Compound & Space group & Case & Theory & Remark & Result & observed \\
\hline
Cd2STe & P-4m2 & - & Stillinger-Weber (force field) & without LO-TO splitting & highest zone-center phonon 362 cm-1 & - \\
Ag2MnN2 & P-3m1 & - & AM05 & - & density of states within about 0.2 eV of the Fermi level 0.414 states/eV per atom; spin polarisation near the Fermi level 35.93 %; largest spin moment on one atom 2.452 μB & - \\
TiNi2Au & Fm-3m & - & PBEsol & - & volume 13.1 Å³/atom & - \\
Ca3Al & Fm-3m & - & PET-MAD-S 1.6 (machine-learned potential) & - & formation energy -0.07 eV/atom & - \\
1T-titanium diselenide & - & pressurized to 1.5 GPa & rev-vdW-DF2 & - & volume 20.7 Å³/atom & TiSe2 (P-3m1) at ambient pressure: volume = 21.80 Å³/atom (diffraction) \\
Ga2SbB3N6 & P3m1 & - & PW91 & - & density of states within about 0.4 eV of the Fermi level 0.141 states/eV per atom & - \\
LiBiHfTiO6 & F-43m & at 9 GPa & HSEsol & - & calculated smallest direct gap 2.576 eV & - \\
TiNbN2 & Pmm2 & - & MACE-MPA-0 (machine-learned potential) & - & lowest optical phonon at the zone centre (negative if imaginary) 179.1 cm⁻¹ & - \\
CaPd2ZrSn2 & R3m & - & RPBE & - & density of states within about 0.2 eV of the Fermi level 0.730 states/eV per atom & - \\
TiSi2O6 & C222 & +2% biaxial strain in the (001) plane, other dimensions held & PBE & - & energy relative to the unstrained cell 8.334 meV/atom; mean in-plane stress, positive in tension 4.384 GPa & - \\
NaZnHBr2 & Pmmm & - & SevenNet-0 (machine-learned potential) & - & formation energy -0.79 eV/atom & - \\
CuAu-ordered silver indium selenide & - & - & PBEsol & - & density 5.792 g/cm³; mean distance to the nearest neighbour 2.602 Å; lattice constant a 4.211 Å; lattice constant c 6.154 Å; mean distance from the Ag site to its 4 nearest neighbours 2.597 Å & AgInSe2 (chalcopyrite, I-42d): density = 5.81 g/cm³ (X-ray) \\
L12 FeAu3 & - & - & PBE & not the ground state; doubtful & mean Fermi velocity 2.174 10⁵ m/s & - \\
ordered LiCl0.8Br0.2 & I4/mmm & pressurized to 16 GPa & PET-OMAD-S (machine-learned potential) & without LO-TO splitting & highest zone-center phonon 482 cm-1 & LiCl0.8Br0.2 (alloy, Fm-3m): highest zone-centre phonon = 189 cm⁻¹ (film, 295 K, far-infrared transmission minimum) \\
ordered Cs0.5Li0.5TaO3 & R3m & - & PBEsol & - & hole mass (harmonic mean over directions) 1.592 m_e & - \\
MoRu & P-6m2 & biaxial ε_∥ = +1.6%, (0001) plane & LDA & - & calculated band gap 0.00 eV & unstrained Mo0.5Ru0.5 (alloy): band gap = 0 eV (a metal, no gap) \\
Se (selenium) & P3221 & pressurized to 4.5 GPa & PBEsol & - & elastic Debye temperature 291.1 K & Se (hexagonal, P3121) at ambient pressure: Debye temperature = 150 K (low-temperature value) \\
ScN (scandium nitride) & P63/mmc & - & BLYP & - & lowest optical phonon at the zone centre (negative if imaginary) 184.2 cm⁻¹ & - \\
ordered Cd0.5Mg0.5S & P3m1 & - & PET-OMat-S (machine-learned potential) & - & elastic constant C44 16.98 GPa & - \\
In2SbBi & P4mm & - & PBE+D3(BJ) & - & density of states within about 0.2 eV of the Fermi level 0.274 states/eV per atom; mean Fermi velocity 6.511 10⁵ m/s & - \\
TiS3 (titanium trisulfide) & P21/m & biaxial ε_∥ = -1.5%, (001) plane & GFN1-xTB (tight binding) & - & electron effective mass 0.37 m_e & - \\
Ni3Cu4 & I4/mmm & - & EAM (force field) & - & shear modulus (Hill average) 61.51 GPa; Young's modulus (Hill average) 163.0 GPa; elastic constant C11 259.8 GPa; elastic constant C12 72.87 GPa; elastic constant C13 133.8 GPa; elastic constant C33 197.4 GPa & - \\
ZnReS4 & P2/m & - & PBEsol & - & lattice constant a 4.722 Å; lattice constant b 3.654 Å; lattice constant c 5.754 Å; density 6.353 g/cm³; mean distance to the nearest neighbour 2.292 Å; β of the conventional cell 90.87 ° & - \\
GaAl2N3 & P3m1 & - & SevenNet-0 (machine-learned potential) & - & shear modulus (Hill average) 96.79 GPa; Young's modulus (Hill average) 249.1 GPa; elastic constant C11 359.9 GPa; elastic constant C12 129.8 GPa; elastic constant C13 95.50 GPa; elastic constant C33 390.1 GPa & - \\